First-principles data

DFT (r2SCAN) gives CsRbLi₂Br₂Cl₂ in Amm2, orthorhombic a CBM effective mass of 0.43 m0.

vdW-DF3-opt1 gives Ba2AlNbO6 in Fm-3m a modulus of rigidity (Hill average) of 105.7 GPa, a Young's modulus (Voigt–Reuss–Hill average) of 263.3 GPa, an elastic stiffness coefficient c11 of 273.9 GPa, an elastic stiffness coefficient c12 of 121.6 GPa, an elastic stiffness coefficient c44 of 131.7 GPa and a highest Γ-point phonon frequency of the simulation cell of 754.6 cm-1.

DFT-PBEsol predicts that Mg₂CdZnSe₄ in R3m, rhombohedral (remark: without LO-TO splitting) has a highest Γ-point phonon frequency of 319 cm-1.

DFT (r2SCAN) predicts that RbKHgTe in F4̄3m, cubic has a heat of formation of -0.91 eV/atom.

AM05 gives CoIn₄ in I4/mmm, tetragonal a heat of formation of 0.08 eV/atom.

hybrid DFT (HSE06) predicts that Li₄CuNBrCl in Imm2, orthorhombic (biaxially strained by -1% in the (010) plane) has a calculated smallest direct gap of 2.343 eV.

DFT (r2SCAN) predicts that FeBi₂ in Pnnm, orthorhombic has a heat of formation of 0.31 eV/atom.

DFT-PBEsol predicts that HgAl2PbBr4 in C2/m has a calculated band gap E_g of 0.00 eV.

TM predicts that IrRh₂Pt in I4̄m2, tetragonal has a heat of formation of 0.00 eV/atom.

PET-OMAD-S (machine-learned potential) predicts that In2Al2As3Sb in Amm2 has a modulus of rigidity (Hill average) of 26.48 GPa, a Young's modulus (Voigt–Reuss–Hill average) of 68.46 GPa, an isotropic Poisson ratio (VRH) of 0.292, a Vickers hardness H_V from an empirical formula of 3.999 GPa, a longitudinal sound speed in the polycrystalline material of 4.311 km/s and a transverse wave speed c_T in a polycrystalline solid of 2.334 km/s.

hybrid DFT (HSE06) gives GaAl₂N₃ in Immm, orthorhombic (biaxially strained by -1.5% in the (010) plane) a calculated band gap E_g of 4.19 eV. Experimentally, GaAl2N3 (alloy, P63mc) has a band gap of 4.87 eV (film, optical transmittance and reflectance).

r2SCAN+rVV10 predicts that Ag₂P₂O₇ in C2/m, monoclinic has a volume of 12.4 Å3/atom.

DFT (r2SCAN) predicts that RhCuTe4 in P2/m (at 4 GPa) (remark: without LO-TO splitting) has a highest Γ-point phonon frequency of 227 cm-1.

DFT (r2SCAN) predicts that MgRh₂PtB in P4/mmm, tetragonal has a DOS near E_F (about ±0.2 eV) of 0.702 states/eV per atom, a Drude plasma energy ħω_p averaged over directions of 4.110 eV, an intraband plasma energy for polarisation parallel to the basal plane of 4.310 eV, a free-carrier plasma energy in the c direction of 3.678 eV, a bulk resistivity × MFP, directional mean of 10.74 10⁻¹⁶ Ω m² and an in-plane ρλ product of 9.837 10⁻¹⁶ Ω m².

DFT-PBEsol gives MgZrRhCu in F4̄3m, cubic an elastic stiffness coefficient c44 of 59.44 GPa, a Drude plasma energy ħω_p averaged over directions of 5.071 eV, a bulk resistivity × MFP, directional mean of 8.899 10⁻¹⁶ Ω m², an isotropic Poisson ratio (VRH) of 0.356, a longitudinal sound speed in the polycrystalline material of 5.097 km/s and a transverse wave speed c_T in a polycrystalline solid of 2.409 km/s.

AM05 predicts that half-Heusler TiPtGe (+2% uniaxial strain parallel to [111]) has a calculated band gap E_g of 0.80 eV.

PET-MAD-S 1.6 (machine-learned potential) predicts that Ba₂Al₄Si₃Ge in P4̄m2, tetragonal has a volume of 21.9 Å3/atom.

DFT (r2SCAN) predicts that CuZnVO4 in Cmcm (remark: doubtful) has a hole effective mass (harmonic mean over directions) of 3.356 m0.

DFT (r2SCAN) gives Ba₂CoGe in Cm, monoclinic (remark: doubtful) a magnetic moment of 0.26 μ_B/atom.

DFT (r2SCAN) gives CsGaH₂ in Cmcm, orthorhombic a hole effective mass (harmonic mean over directions) of 0.245 m0.

DFT (LDA) predicts that zinc-blende ZnTe has a calculated smallest direct gap of 1.347 eV. When it is measured, the band gap is 2.26 eV (cubic, 300 K).

SevenNet-l3i5 (machine-learned potential) gives Au2Ag3 in R-3m a modulus of rigidity (Hill average) of 19.17 GPa, a Young's modulus (Voigt–Reuss–Hill average) of 54.46 GPa, an elastic stiffness coefficient c11 of 143.2 GPa, an elastic stiffness coefficient c12 of 104.3 GPa, an elastic stiffness coefficient c13 of 94.72 GPa and an elastic stiffness coefficient c33 of 151.6 GPa.

HSE06+BSE predicts that AgScGeS4 in I-4 has a binding energy of the lowest zero-momentum exciton of 0.389 eV.

BLYP predicts that Lu2ZrN3 in P-3m1 has a volume of 13.4 Å3/atom.